Simulation summary

When Zn3Mg2S4Se (R3m) (in the Cd2Zn3S4Se lattice) is calculated with DFT (PBEsol), the mean nearest-neighbour (NN) spacing is 2.390 angstrom and the mean Mg-site bond distance (CN = 4) is 2.454 angstrom.

When InGaNSb (P3m1) (on the lattice of InAlNSb) is calculated with DFT (PBEsol) (remark: doubtful), the mean Fermi velocity ⟨vF⟩ is 4.394 10⁵ m/s.

Experiment gives unstrained PbSe (Fm-3m) a hole mass of 0.34 m_e (300 K). We ran PW91 on clausthalite (lead selenide) ((001) plane strained biaxially by -0.8%) and found that its mh* (harmonic average over directions) is 0.117 mₑ, its E(ε) − E(0) is 1.663 meV atom⁻¹ and its average of the two in-plane principal stresses (tension taken as positive) is -1.111 GPa.

In experiments on unstrained BaTiO3 (Pm-3m), the band gap is 3.41 eV (thermal gap from high-temperature equilibrium conductivity (above 600 C), conductivity minimum vs PO2). When cubic perovskite barium titanate (under +1.8% shear between [110] and [001]) is calculated with PW91, the calculated VBM–CBM gap is 1.66 eV.

When InAlO3 (P63/mmc) (at 3 GPa) is calculated with HSE06@PBE, the calculated lowest direct band-gap energy E_dir is 4.204 eV.

When CrTiN (P3m1) is calculated with RPBE (remark: doubtful: the average over energy may be far from the value at the Fermi level itself, and can even change the other way), the density of electronic states g(E) within roughly 0.2 eV on either side of the Fermi level is 0.501 states/eV per atom.

When Hf2Pb2N3F3 (Pmmm) is calculated with SevenNet-l3i5 (machine-learned potential), the lowest q = 0 optical phonon frequency ν_opt (minus sign if imaginary) is -186.8 cm-1.

When GaIn3Te4 (I-42m) is calculated with DFT (PBEsol) (remark: without LO-TO splitting), the highest-frequency Γ mode without LO–TO splitting is 198 cm-1.

In experiments on unstrained CrCl3 (rhombohedral low-temperature phase, R-3), the saturation moment per atom is 0.75 μB (in a saturating field, 2 K, magnetization). We ran rVV10 on rhombohedral CrCl3 (R-3) (-1.5% uniaxial strain along [11-20]) and found that its magnetic moment per atom is 0.75 μB/atom.

We ran PBE0@PBE on CsPbFBr2 (P4/mmm) (-0.75% uniaxial strain along [110]) and found that its calculated VBM–CBM gap is 3.00 eV.

We ran DFT (r2SCAN) on Al3Sc4N7 (R-3m) ((0001) biaxial strain, ε∥ = -4.5%, ε⊥ = 0) and found that its mh* (harmonic average over directions) is 0.535 mₑ, its E(ε) − E(0) is 86.23 meV atom⁻¹ and its average of the two in-plane principal stresses (tension taken as positive) is -33.15 GPa.

Measurements on Ru3LaSi2 (P63/m) find a volume of 16.55 Å³/atom (diffraction). When Ru3LaSi2 (P6/mmm) is calculated with DFT (PBEsol), the mean atomic volume is 16.3 Å³/atom.

When an atomically thin sheet of W3S5Se (uniaxially strained by +2.25% along a shortest lattice vector) is calculated with DFT (r2SCAN), the E(ε) − E(0) is 6.186 meV atom⁻¹ and the uniaxial stress (tension positive) is 2.955 N/m.

We ran DFT (PBE) on PtCrSi (Pnma) and found that its magnetic moment per atom is 0.00 μB/atom.

In the lab, unstrained BaZrO3 (cubic perovskite, Pm-3m) shows a smallest direct gap of 5.3 eV (Γ-Γ). We ran GW (G0W0 from LDA) on cubic barium zirconate ((110) plane strained biaxially by -1.6%) and found that its calculated lowest direct band-gap energy E_dir is 4.934 eV.

When Zn3MnKF9 (P-6c2) is calculated with PBE+U, the mean atomic volume is 18.6 Å³/atom.

When AlInN2 (P3m1) ([0001] axis strained uniaxially by +1.5%) is calculated with DFT (PBEsol), the lattice parameter along the a axis is 3.295 angstrom, the lattice constant c is 5.530 angstrom, the ρ is 5.422 g/cm³, the mean nearest-neighbour (NN) spacing is 1.960 angstrom, the shortest In–X distance (X in the first shell) is 2.102 angstrom and the longest In–X distance (X = first-shell neighbor) is 2.193 angstrom.

When InCoMn (F-43m) is calculated with MACE-MPA-0 (machine-learned potential), the elastic stiffness constant C11 is 47.75 GPa, the elastic stiffness constant C12 is 93.86 GPa and the elastic stiffness constant C44 is -48.41 GPa.

When zinc-blende SiGe is calculated with SevenNet-l3i5 (machine-learned potential), the mean atomic volume is 21.9 Å³/atom.

We ran DFT (r2SCAN) on RhMnLiO4 (Imma) ([100] axis strained uniaxially by +2%) and found that its magnetic moment per atom is 0.43 μB/atom.

We ran DFT (PBEsol) on Ga2AlN3 (Imm2) and found that its lowest q = 0 optical phonon frequency ν_opt (minus sign if imaginary) is 173.5 cm-1, its ε∞ (isotropic average) is 5.439 and its mean long-wavelength refractive index is 2.332.

We ran DFT (PBE) on cubic CsO4Cl (remark: doubtful) and found that its lowest q = 0 optical phonon frequency ν_opt (minus sign if imaginary) is 22.84 cm-1.

When ReTaS2Se2 (P3m1) is calculated with DFT (PBEsol), the density of electronic states g(E) within roughly 0.2 eV on either side of the Fermi level is 0.754 states/eV per atom.

When SnGeS2 (Pmn2_1) (at 8 gigapascals) is calculated with LDA (VWN), the calculated lowest direct band-gap energy E_dir is 0.802 eV.

We ran MACE-MPA-0 (machine-learned potential) on Sc5InN6 (P2/m) (-2% uniaxial strain along [010]) and found that its lowest q = 0 optical phonon frequency ν_opt (minus sign if imaginary) is 127.7 cm-1.

When Sn2PF (Pmn2_1) is calculated with rev-vdW-DF2, the mean atomic volume is 24.0 Å³/atom.

When Hg5Ni7B3 (Pmma) is calculated with DFT (PBE), the mean atomic volume is 13.3 Å³/atom.

We ran DFT (PBE) on Co3Pt2Fe2 (I4/mmm) ((100) plane strained biaxially by -1.5%) and found that its magnetic moment per atom is 1.61 μB/atom.

When WCdPb2O6 (Imm2) is calculated with LDA+U (remark: doubtful), the mh* (harmonic average over directions) is 1.600 mₑ.

Measurements on Ni (Fm-3m) find a saturation moment per atom of 0.62 μB (ground state). We ran DFT-LDA on Ni (Cmcm) and found that its magnetic moment per atom is 0.61 μB/atom.

We ran vdW-DF-cx on Sn5SbAs6 (Cm) ((100) plane strained biaxially by +1%) (remark: doubtful: it includes the strain energy of another functional's geometry) and found that its E(ε) − E(0) is 4.887 meV atom⁻¹.

We ran GFN1-xTB (tight binding) on Si5C3Ge2 (Imm2) ([001] axis strained uniaxially by +3%) (remark: doubtful: it relaxed to a cell whose proportions differ from the given one's by over 8%) and found that its density of electronic states g(E) within roughly 0.2 eV on either side of the Fermi level is 0.066 states/eV per atom, its E(ε) − E(0) is 5.594 meV atom⁻¹ and its uniaxial stress σ (positive in tension) is 4.011 GPa.